| Formula | Space group | System | Functional | Result | experiment |
|---|---|---|---|---|---|
| β-gallium oxide | C2/m | +3% (001) biaxial strain | DFT-PBEsol | volume 11.0 Å³ per atom | unstrained Ga2O3 (C2/m): volume 10.44 Å³/atom (273 K, diffraction) |
| ordered Mg0.5Zn0.5O | P3m1 | biaxially strained by +3.6% in the (0001) plane, cell otherwise fixed | DFT-PBE | strain energy per atom 26.10 meV/atom; direction-averaged in-plane stress σip (positive for tension) 8.970 GPa | - |